| formula | space group | system | lab value | theory | remark | volume [Å³/atom] |
|---|---|---|---|---|---|---|
| Au$_{6}$In$_{5}$ | C2/m, #12 | uniaxial strain ∥ [100]: -3% | - | SevenNet-l3i5 (machine-learned potential) | doubtful: it relaxed to a cell whose proportions differ from the given one's by over 8% | 22.1 |
| O$_{5}$Pr$_{2}$S$_{2}$Zr$_{2}$ | I4/mmm, #139 | -1.5% isotropic strain within the (001) plane | - | PET-OMat-S (machine-learned potential) | - | 17.6 |
| PtS$_{6}$Sn$_{2}$ | C2/m, #12 | -1% isotropic strain within the (001) plane | - | PET-OMat-S+D3(BJ) (machine-learned potential) | - | 20.5 |
| CuMoFe2Pt4 | P4/mmm | - | - | CHGNet 0.3.0 (machine-learned potential) | - | 14.3 |
| ThCr2Si2-type As$_{2}$BaNi$_{2}$ | - | - | - | GGA-PBEsol | - | 19.3 |
| B2 AuTi | - | external pressure of 2.5 GPa | AuTi (Pm-3m) at ambient pressure: volume = 17.23 Å³/atom (diffraction) | EAM (force field) | - | 17.7 |
| Ir$_{3}$La$_{2}$PdSi$_{4}$ | P$\bar{4}$m2, #115 | - | - | PBEsol+U | - | 17.5 |
| AlCu$_{2}$Se$_{4}$Tl | I$\bar{4}$2m, #121 | - | - | N12 | - | 23.3 |
| Al1 Bi2 Se4 | R-3m, rhombohedral | - | - | vdW-DF3-opt1 | - | 24.9 |
| AlIn$_{4}$P$_{4}$Sb | Imm2, #44 | - | - | WC | - | 26.4 |
| body-centered cubic Mo | - | uniaxial strain ∥ [001]: +1.2% | unstrained Mo (Im-3m): volume = 15.59 Å³/atom (diffraction) | PET-MAD-S 1.6 (machine-learned potential) | - | 15.9 |
| Sr2RhZn | P21/m | - | - | SevenNet-l3i5 (machine-learned potential) | - | 28.9 |
| Ta2Ti3 | C2/m | - | - | EAM (force field) | - | 17.9 |
| Hf$_{2}$N$_{4}$Zr$_{3}$ | P$\bar{3}$m1, #164 | - | - | GGA-PBEsol | - | 12.9 |
| CN$_{2}$OSe$_{2}$ | P2$_{1}$2$_{1}$2$_{1}$, #19 | external pressure of 1 GPa | - | rev-vdW-DF2 | - | 17.1 |
| B20 CrGe | - | external pressure of 3 GPa | - | r²SCAN | doubtful | 13.6 |
| Cs2LiInCl6 | Fm-3m | - | Cs2LiInCl6 (R-3m): volume = 28.02 Å³/atom (diffraction) | r²SCAN | - | 27.5 |
| Na3Ba3Sb2Bi | P-62m | - | - | optB88-vdW | - | 35.6 |
| Ga$_{7}$N$_{2}$P$_{5}$ | I$\bar{4}$m2, #119 | - | - | GFN1-xTB (tight binding) | - | 19.7 |
| LiO$_{5}$PV | Aem2, #39 | - | - | GGA-PBEsol | - | 10.9 |
| GeP$_{4}$Pd$_{2}$Si$_{5}$ | P1, #1 | uniaxial strain ∥ [010]: -3% | - | r²SCAN | - | 17.2 |
| Re$_{7}$V$_{2}$ | P$\bar{3}$m1, #164 | -1.6% isotropic strain within the (0001) plane | - | GGA-PBEsol | - | 14.0 |
| W2RuCo2Si4 | P3m1 | - | - | GGA-PBEsol | - | 14.3 |
| ScSb | P63/mmc | started as wurtzite | ScSb (Fm-3m): volume = 25.05 Å³/atom (diffraction) | r²SCAN | - | 31.4 |
| CrMnV$_{2}$ | P4/mmm, #123 | - | - | r²SCAN | - | 11.9 |
| Al$_{3}$Co$_{6}$MoTi$_{2}$ | P4/mmm, #123 | - | - | GGA-PBEsol | - | 11.9 |
| Ga$_{2}$Hf$_{5}$Si$_{3}$ | R$\bar{3}$m, #166 | - | - | GGA-PBEsol | - | 19.3 |
| Ge$_{3}$Lu$_{4}$ | I$\bar{4}$3d, #220 | external pressure of 1.5 GPa | - | TM | - | 21.5 |
| AgAlCuInS$_{4}$ | I$\bar{4}$, #82 | - | - | MACE-MPA-0 (machine-learned potential) | - | 21.8 |
| BeSeTeZn | Pmm2, #25 | -1% isotropic strain within the (010) plane | - | r2SCAN+D3(BJ) | - | 21.8 |
| Ag$_{2}$Cu$_{2}$Rh$_{3}$ | Amm2, #38 | - | - | GGA-PBEsol | - | 13.9 |
| Ag$_{2}$MgSe$_{4}$Sn | I$\bar{4}$2m, #121 | +1.5% isotropic strain within the (110) plane | - | PET-OMAD-S (machine-learned potential) | - | 27.1 |